DFT results

Calculations on Mn<sub>5</sub>SiB<sub>2</sub> [I4/mcm] with r2SCAN yield a rigidity modulus of 135 GPa and a tensile modulus of 318 GPa.
Measurements on Zr0.5Ti0.5O2 (columbite-type (alpha-PbO2), disordered cations, Pbcn) find a bulk modulus of 144 GPa (ceramic, 300 K, high-pressure x-ray diffraction). With r2SCAN, we obtain for ordered Zr<sub>0.5</sub>Ti<sub>0.5</sub>O<sub>2</sub> [C2/c] a bulk modulus K of 224 GPa.
With r2SCAN, we obtain for Sc<sub>5</sub>Ru<sub>3</sub> [P4/mmm] an average volume per atom of 18.9 Å³/atom.
Calculations on Sc<sub>2</sub>SeS<sub>2</sub> [Immm] with HSE06 yield a ΔH<sub>f</sub> of -2.06 eV atom⁻¹.
With r2SCAN, we obtain for a (011)-oriented surface of Hg<sub>8</sub>Cd<sub>7</sub>PdO<sub>16</sub> [P2<sub>1</sub>/c] (remark: perhaps lowered by a distortion) a surface formation energy of 0.84 J/m2.
With r2SCAN+rVV10, we obtain for Li<sub>2</sub>BaSnTe<sub>4</sub> [I-42m] a ΔH<sub>f</sub> of -1.06 eV atom⁻¹.
With r2SCAN, we obtain for La<sub>3</sub>SbN [P6<sub>3</sub>/mmc] (remark: the magnetic order is undecided) a magnetic moment per atom of 0.11 μB per atom.
With r2SCAN, we obtain for YCuSn [F-43m] a D<sub>calc</sub> of 6.71 g cm⁻³, an atomization energy per atom of 4.43 eV atom⁻¹ and a density of states at the Fermi level of 0.128 per eV per atom.
Calculations on Hf2Te11 [C2/m] with r2SCAN+D4 yield an average volume per atom of 34.5 Å³/atom.
Calculations on a (01-12)-oriented surface of Fe<sub>3</sub>SnGe [R-3m] with r2SCAN yield a surface formation energy of 1.25 J/m2.
Calculations on germanium-site indium in ordered Ge<sub>2.5</sub>Si<sub>0.5</sub>As<sub>2</sub> [C2/m] with r2SCAN, against HSE06's band edges yield a donor ionisation energy (E<sub>C</sub> − E<sub>D</sub>) of 1.69 eV, an In acceptor level above the valence band maximum of 0.59 eV and an ionisation energy of the defect's deepest level with respect to the closer band edge of 0.59 eV.
With r2SCAN+rVV10, we obtain for Bi<sub>2</sub>CdS<sub>4</sub> [Fd-3m] a ΔH<sub>f</sub> of -0.51 eV atom⁻¹.
With a calculation of Ce³⁺'s light (r2SCAN+U ΔSCF and a learned potential's force constants), we obtain for Sr<sub>3</sub>SiO<sub>5</sub> [P4/ncc] a spectral width of each of the two Ce³⁺ luminescence bands at T = 300 K of 289 meV.
Calculations on Ga4BiAs3 [P-43m] with r2SCAN+rVV10 yield a magnetic moment per atom of 0.00 μB per atom.
With r2SCAN, we obtain for BiInSn6Te8 [Immm] a ΔH<sub>f</sub> of -0.26 eV atom⁻¹.
Calculations on a (100)-oriented surface of BaCa<sub>7</sub>Te<sub>8</sub>F<sub>48</sub> [I4mm] with r2SCAN yield a surface formation energy of 1.15 J/m2.